Calculated properties

At the DFT-PBE level, AlGa3In2As6 (P1, triclinic) (-1.2% isotropic strain within the (001) plane) shows a calculated E_g^dir of 0.364 eV.
At the HSEsol level, cubic BiRb3 (ε_[111] = +1.5%, uniaxial) shows a calculated E_g^dir of 0.557 eV.
According to optB86b-vdW, YScGaN3 (I4mm) (on the lattice of YScAlN3) has a calculated E_g^dir of 0.611 eV.
According to DFT-PBE, CSi7 (I-42m, tetragonal) has a calculated E_g^dir of 0.380 eV.
According to HSE06@PBE, Li3As (lithium arsenide) (P6_3/mmc, hexagonal) (same cell size and shape as Li3Sb) has a calculated E_g^dir of 1.630 eV.
At the DFT-PBEsol level, W2GaCuO8 (P2, monoclinic) (+1.5% isotropic strain within the (100) plane) shows a calculated E_g^dir of 0.545 eV.
At the HSEsol level, a sheet of BiCl3 (on the lattice of YCl3) shows a calculated E_g^dir of 4.440 eV.
According to DFT-r2SCAN, Ga4In3P2As5 (R3m, rhombohedral) has a calculated E_g^dir of 0.419 eV.
At the LDA+SOC level, a 2D sheet of MoWTe4 (strained +1.2% along both in-plane axes) shows a calculated E_g^dir of 0.770 eV.
According to DFT (LDA), Li4TiO4 (Cmcm) (+0.5% uniaxial strain along [001]) has a calculated E_g^dir of 4.564 eV.
At the GW (G₀W₀@PBE) level, Sc3AlN4 (Cmmm) (+1.6% biaxial strain in the (001) plane) shows a calculated E_g^dir of 1.140 eV.
At the PW91 level, a 2D sheet of BiScSe2Te shows a calculated E_g^dir of 0.778 eV.
At the HSE06@PBE level, GaAlAsP (Pmm2, orthorhombic) (+2.4% isotropic strain within the (010) plane) shows a calculated E_g^dir of 1.971 eV.
Experimentally, YTaO4 (C2/c) has a band gap of 5.0 eV (transmittance). At the mBJ level, M-type yttrium tantalate shows a calculated E_g^dir of 5.447 eV.
According to DFT (LDA), B3PAs2 (Imm2, orthorhombic) has a calculated E_g^dir of 1.755 eV.
At the optB88-vdW level, WTiO5 (Pm, monoclinic) (-1% isotropic strain within the (001) plane) shows a calculated E_g^dir of 1.552 eV.